Calculated properties

Within r²SCAN shifted to the HSE06 gap with spin–orbit coupling, CaBiO<sub>2</sub>At (I4mm) is found to have a refractive index in the long-wavelength limit of 2.54, an ε<sub>∞</sub> of 6.46, a refractive index at 589 nm of 2.62, an optical anisotropy Δn in the long-wavelength limit of 0.275, an optical anisotropy Δn (589 nm) of 0.114 and an absorption threshold for vertical transitions at α = 1 μm⁻¹ of 1.22 eV. Cs<sub>2</sub>PuO<sub>2</sub>Br<sub>4</sub> (C2/m) was studied in r²SCAN+rVV10, where its magnetic moment per atom equals 0.22 μ_B/atom. La<sub>3</sub>YP<sub>4</sub> (P2/c) was studied in r²SCAN+rVV10, where its occupation n_5d per La atom equals 1.9, its occupation n_4f per La atom equals 0.2, its E<sub>F</sub>-referenced center of mass of the occupied La 4f partial DOS equals -1.22 eV, its occupation n_4d per Y atom equals 1.8, its occupation n_3p per P atom equals 4.0 and its E<sub>F</sub>-referenced center of mass of the occupied P 3p partial DOS equals -1.63 eV. Within r2SCAN, Sc<sub>6</sub>Al<sub>2</sub>C (Fm-3m) is found to have a magnetic moment per atom of 0.00 μ_B/atom. Pd<sub>6</sub>In<sub>5</sub>Ga (Cmmm) was studied in r2SCAN (remark: metallic, and in good metals electrons carry most of the heat), where its B/G ratio equals 3.94, its P-wave velocity V<sub>P</sub> equals 4.09 km s⁻¹, its shear wave velocity equals 1.78 km s⁻¹, its v<sub>m</sub> equals 2.01 km s⁻¹, its θ<sub>D</sub> equals 233 K and its κ<sub>min</sub> equals 0.64 W/m-K. Rb<sub>3</sub>TiCl<sub>6</sub> (P-1) was studied in r²SCAN+U+rVV10 shifted to the HSE06 gap, where its refractive index in the long-wavelength limit equals 1.66, its ε<sub>∞</sub> equals 2.75, its refractive index at 589 nm equals 1.69, its optical anisotropy Δn in the long-wavelength limit equals 0.026, its optical anisotropy Δn (589 nm) equals 0.032 and its V-number equals 32. RbGe<sub>3</sub>As<sub>3</sub> (Pnma) was studied in r²SCAN+rVV10, where its average Rb Bader charge equals 0.78 e, its average Ge Bader charge equals 0.31 e and its average As Bader charge equals -0.56 e. CaNiGeN (P4/nmm) was studied in r2SCAN, where its DOS at E<sub>F</sub> equals 0.26 per eV per atom. Within r²SCAN+U, hollandite RbCr<sub>4</sub>O<sub>8</sub> is found to have a volume of 11.0 Å3/atom. In the lab, RbCr4O8 (C2/m) shows a volume of 11.02 Å³/atom (diffraction). Within r2SCAN, AgCd2(BO3)2 (P-1) is found to have a heat of formation of -1.66 eV per atom. Within r²SCAN+rVV10, Cs<sub>2</sub>Ag<sub>2</sub>PaSe<sub>4</sub> (C2/m) is found to have a Bader volume averaged over Cs sites of 36.9 Å³, a Bader volume averaged over Ag sites of 20.4 Å³, a Bader volume averaged over Pa sites of 21.5 Å³ and a Bader volume averaged over Se sites of 33.3 Å³. Within r2SCAN, Zr<sub>6</sub>Os<sub>7</sub>Al<sub>16</sub> (Fm-3m) is found to have a bulk modulus K of 170 GPa. Within r2SCAN, Rh<sub>3</sub>PtGa<sub>2</sub> (Pmc2<sub>1</sub>) is found to have an unscreened free-electron (Drude) plasma energy of 2.74 eV, a minimum unscreened ħω_p over polarizations of 2.40 eV, a first (lowest) plasmon energy of 20.39 eV, a localised surface plasmon Q factor (−ε<sub>1</sub>/ε<sub>2</sub>) for 633 nm light of 0.29, a total solar absorptance of an opaque surface of 35 % and a visible transmittance T<sub>vis</sub> at a film thickness of 10 nm of 19 %. Within r2SCAN, Sc<sub>2</sub>PdZn (P4/mmm) is found to have a volume of 18.1 Å3/atom. CaPtGeSi (Cmcm) was studied in r2SCAN, where its Fermi-level DOS including spin-orbit effects equals 0.36 per eV per atom. Within r²SCAN+U, Ba2Ni2ClF7 (P21/m) is found to have a Curie temperature T<sub>C</sub> of 72 K, a T<sub>MF</sub> of 153 K and a θ<sub>CW</sub> of -156 K.